Simulation summary

MgScGaSnN₄ [No. 6], biaxial ε_∥ = +3.6%, (100) plane; PBEsol (remark: doubtful); static dielectric constant: 13.4
Al₄PSbAs₂ [No. 82], biaxial ε_∥ = +0.8%, (001) plane; PBEsol; wavenumber of the lowest-lying optical phonon at the Brillouin zone centre (negative if imaginary): 88.62 1/cm
MoS2, sheet, -1.2% biaxial strain in its plane; PBE; elastic strain energy: 4.494 meV/atom; mean normal membrane stress (tension positive): -2.088 N/m
NaLi7O4 [P-43m]; PBE+D2; electron effective mass: 0.78 m0
ferroelectric orthorhombic zirconium(IV) oxide, biaxial ε_∥ = -2%, (001) plane; PBEsol; V/N: 10.9 Å3/atom; vs lab value: unstrained ZrO2 (Pca21): volume 11.28 Å³/atom (diffraction)
NbSn₂S₆ [No. 164]; rVV10; E_f: -0.68 eV/atom
cubic potassium hexabromostannate(IV); PBE; unit cell dimension a: 10.85 Å; D_calc: 3.513 g/cm³; average distance from each atom to its closest neighbor: 2.910 Å; min. NN distance for Sn: 2.645 Å; vs lab value: a = 10.5 Å (J1_1 (K2PtCl6 type), diffraction); K2SnBr6 (phase not stated): density 3.783 g/cm³
Sc3GaSi [Pm-3m]; r2SCAN; E_f: -0.22 eV/atom
La₃YAl₄O₁₂ [No. 229]; PET-OMat-S (machine-learned potential); V/N: 10.9 Å3/atom
beta-disilver telluride [No. 14]; HSEsol; computed E_g: 0.00 eV; vs lab value: band gap 0.06 eV (bulk)
Ge₂ZnO₃ [No. 12]; LAK; V/N: 14.1 Å3/atom
TiZrO4 [Cmmm]; SevenNet-l3i5 (machine-learned potential) (remark: without LO-TO splitting); highest-frequency Γ mode without LO–TO splitting: 752 1/cm; vs lab value: TiZrO4 (alloy, Pbcn): highest zone-centre phonon 799 cm⁻¹ (Raman spectroscopy)
PdAu [No. 166], biaxial ε_∥ = +2.4%, (0001) plane; r2SCAN; V/N: 16.6 Å3/atom
InGaAlAs₃ [No. 156]; PBE; V/N: 25.6 Å3/atom
palladium [No. 225]; PBE+SOC; DOS near E_F (about ±0.2 eV): 2.162 states/eV per atom; Fermi velocity averaged over the Fermi surface: 2.720 10⁵ m/s
Nb2W2As3P5 [Cm]; r2SCAN; V/N: 16.2 Å3/atom